r²SCAN run on ordered MnSi₀.₅Ge₀.₅ [P2₁], (001) plane strained biaxially by -1.6% finished: total magnetic moment per atom = 1.0 μB per atom [expt.: unstrained MnSi0.5Ge0.5 (alloy, B20 cubic chiral, P213): saturation moment per atom 0.5 μB (high-field magnetization)]
LDA run on ReSTe [Cm] finished: mean density of states in a window of roughly ±0.4 eV centred on E_F = 0.348 states/eV per atom
HSE06 run on SrAuSeF [P4/nmm] finished: E_f = -2.0 eV/atom
r²SCAN run on PtCoNi₂Al₄ [Amm2] finished: mean density of states in a window of roughly ±0.2 eV centred on E_F = 0.401 states/eV per atom, spin polarization ratio near the Fermi energy = -16.71 %, maximum spin magnetic moment on a single atom = 1.015 μB
SevenNet-l3i5 (machine-learned potential) run on Mn4Ni [I4/m] finished: G_Hill = 81.91 GPa, E_Hill = 224.2 GPa, C11 = 409.4 GPa, C12 = 252.8 GPa, C13 = 252.8 GPa, C33 = 285.8 GPa
WC run on MnFe₈Ni₃ [Pmmm], at 10 GPa finished: mean density of states in a window of roughly ±0.4 eV centred on E_F = 1.124 states/eV per atom, spin polarization ratio near the Fermi energy = -30.49 %, maximum spin magnetic moment on a single atom = 2.893 μB
HSE06 run on Rb₂NiF₅ [P4/mmm], magnetic moments reversed on every other (110) plane finished: theoretical E_gap = 2.9 eV
SevenNet-0 (machine-learned potential) run on MgLa2SiO6 [R-3] finished: B_0 = 172 GPa
r²SCAN run on Tl₂BiO₅ [C2/c], -0.75% [100] uniaxial strain finished: mean density of states in a window of roughly ±0.4 eV centred on E_F = 0.191 states/eV per atom, elastic strain energy = 0.144 meV/atom, applied uniaxial stress (σ > 0 for tension) = -0.344 GPa
optB86b-vdW run on C14H14N4O6 [P-1] finished: theoretical E_g^dir = 1.993 eV
GGA-PBEsol run on SrNiSO₆ [P312], (0001) plane strained biaxially by +1% finished: cell volume per atom = 12 Å^3/atom
SCAN run on Ti₄Mn₃Fe [I4/mmm], ordered I4/mmm structure with 50% unlike-atom pairs (remark: doubtful: it includes the strain energy of another functional's geometry) finished: energy per atom referenced to the P4/mmm atomic arrangement = -0.270 meV/atom
r²SCAN run on Sn₆CO₂ [P3̄1m] finished: E_f = 0.3 eV/atom
GGA-PBEsol run on Sb₂AsTe [C2/m] finished: cell volume per atom = 27 Å^3/atom
rVV10 run on ScSb₂ [P4/nmm], cell parameters taken from USb₂ finished: mean density of states in a window of roughly ±0.4 eV centred on E_F = 0.744 states/eV per atom
HSE06+D3(BJ) run on C₂F₆Hg₂O₆S₂ [P1̄], at 6 GPa (remark: doubtful) finished: conduction-band effective mass = 4.35 m_e
GGA-PBEsol run on Ti2WGe2 [P4/mbm] finished: cell volume per atom = 15 Å^3/atom
HSE06 run on Sc₄Ag₂LiAl [R3̄m] finished: E_f = -0.2 eV/atom
r²SCAN run on Ag₂CdPbO₄ [P2/m] finished: avg. NN distance at the Ag site (6 neighbors) = 2.580 Å
r2SCAN+SOC run on LaIrPb₂ [Cmcm] (remark: doubtful: it includes the strain energy of another functional's geometry) finished: E_f = -0.4 eV/atom
HSE06 run on BeCdHgSe₃ [Cm] finished: E_f = -0.6 eV/atom
r2SCAN-L run on MgLi2GeS4 [I-42m] finished: cell volume per atom = 20 Å^3/atom
r²SCAN run on LiY₂Cu₂ [P4/mbm], at 4 GPa (remark: doubtful) finished: mean density of states in a window of roughly ±0.2 eV centred on E_F = 0.756 states/eV per atom
PET-OMAD-S (machine-learned potential) run on Li₂AgP [Cmcm] finished: cell volume per atom = 16 Å^3/atom
rev-vdW-DF2 run on Mo2STe3 [P3m1], P3m1 order with 18% unlike pairs finished: E_f = -0.4 eV/atom
GGA-PBEsol run on Ti₃Fe₄ [I4/mmm], cell parameters taken from Mn₃Fe₄ finished: theoretical E_gap = 0.0 eV
PET-MAD-S 1.6 (machine-learned potential) run on BaAgCl₆ [C2/m] finished: B_0 = 29 GPa
PBEsol+DMFT run on Ba₃Nb₂HfO₉ [P3̄m1] finished: largest long-lived d-shell local moment in the paramagnetic state = 0.293 μB, instantaneous d-shell moment (maximum over sites) = 1.487 μB, mass enhancement m*/m = 1.316
r²SCAN run on Al₅GaP₅As [Pmm2], +4.5% [001]/[010] shear strain finished: theoretical E_g^dir = 1.663 eV
SevenNet-l3i5 (machine-learned potential) run on Mn₃Sn₂S₂ [R3̄m] finished: B_0 = 99 GPa
SOGGA run on In3PAsSb [Pm], -3.6% uniaxial strain along [100], other dimensions held finished: reflectance (589 nm) = 40.82 %, n(589 nm) = 4.027, n(193 nm) = 0.888, optical constant k at λ = 193 nm = 2.271
r²SCAN run on CaFe₂Si₂ [I4/mmm] finished: total magnetic moment per atom = 0.8 μB per atom